Al2AsGaSb2 (Imm2) / mBJ / calculated minimum direct band gap 1.252 eV
IrLi4O6Ru (C2), +1.6% biaxial strain parallel to (010) / PBE / maximum local spin moment 1.666 μB / total energy per atom referenced to zero strain 2.214 meV per atom / half-trace of the in-plane stress tensor (compression negative) 2.714 GPa
macedonite (O3PbTi), under 16 GPa / PET-MAD-S 1.6 (machine-learned potential) / mean atomic volume 11.4 Å^3/atom; vs measured: O3PbTi (P4mm) at ambient pressure: volume 12.68 Å³/atom (298 K, diffraction)
AuCuSn2 (P-6m2), +0.8% biaxial strain in the (0001) plane / PBE / DOS within ~0.2 eV of E_F 0.361 states/eV per atom / total energy per atom referenced to zero strain 0.967 meV per atom / half-trace of the in-plane stress tensor (compression negative) 1.006 GPa
AlBPSb (P3m1) / PBE / effective mass of electrons 0.27 m_0
GaAl2Sb3 (I-4m2), -0.5% uniaxial strain along [001] / PBE0 / calculated E_g 2.01 eV
ordered Sr0.5Ca0.5Cd2Sb2 (P-3m1), -0.5% biaxial strain parallel to (0001) / WC (remark: doubtful: it includes the strain energy of another functional's geometry) / total energy per atom referenced to zero strain 0.344 meV per atom
Li2GaAlO4 (C2/m), +3% biaxial strain in the (010) plane / PET-OMAD-S+D3(BJ) (machine-learned potential) / total energy per atom referenced to zero strain 14.11 meV per atom / half-trace of the in-plane stress tensor (compression negative) 8.774 GPa
ordered CdS0.875Se0.125 (P3m1), [1-100] axis strained uniaxially by +1.5% / PBE+D3 / calculated minimum direct band gap 0.832 eV
S2Sn, sheet, in-plane ε_xx = ε_yy = +1.5% / HSE06@PBE / calculated E_g 2.37 eV
ordered PbZr0.5Ti0.5O3 (P4mm) / PET-OMAD-S (machine-learned potential) / mean atomic volume 13.4 Å^3/atom
CuPH4 (Cmmm), at 4 GPa / r2SCAN / total DOS at the Fermi energy 0.133 states/eV per atom
CuPt-ordered Ga2PAs (R3m) / SCAN / calculated E_g 1.10 eV; vs measured: Ga2PAs (alloy, F-43m): band gap 2.0 eV (300 K)
ordered Al0.25Ga0.75Sb (P3m1), under 2 GPa / PBE / unit-cell edge length a 4.327 Å / lattice parameter c 14.24 Å / calculated density 5.200 g cm⁻³ / mean NN distance 2.654 Å / shortest bond length from Ga to its first coordination sphere 2.653 Å / longest Ga bond length in the first coordination shell 2.664 Å
CN2Sr (R-3m), fixed CaCN2 cell / GW (G0W0@PBE) / calculated E_g 5.27 eV
NaNbO6W (R3) / SevenNet-0 (machine-learned potential) / wavenumber of the lowest-lying optical phonon at the Brillouin zone centre (negative if imaginary) 38.71 cm-1
AlF3 (Pm-3m) / PBEsol / effective mass of electrons 0.54 m_0
ordered CsPbBr2.5I0.5 (Cmmm), -0.8% biaxial strain parallel to (010) / PBEsol / unit-cell edge length a 11.67 Å / b 12.22 Å / lattice parameter c 5.803 Å / calculated density 4.841 g cm⁻³ / mean NN distance 3.119 Å / shortest bond length from I to its first coordination sphere 3.141 Å
Cr2Na2O13Ti4 (C2/m) / PBE+U / mean atomic volume 12.3 Å^3/atom
Cd3PbS4 (R3m) / SevenNet-0 (machine-learned potential) / formation energy per atom -0.58 eV atom⁻¹
CsGaSeTe (Pmm2) / LDA (remark: doubtful: it includes the strain energy of another functional's geometry) / formation energy per atom -0.58 eV atom⁻¹
N2SiZn (P3m1) / PBE+D3(BJ) / wavenumber of the lowest-lying optical phonon at the Brillouin zone centre (negative if imaginary) 160.1 cm-1
N6NbTa5 (R3) / PBEsol / mean atomic volume 12.8 Å^3/atom
HfSeTe (Cm), 54% unlike-species pairs, Cm ordering / r2SCAN / DOS within ~0.4 eV of E_F 0.140 states/eV per atom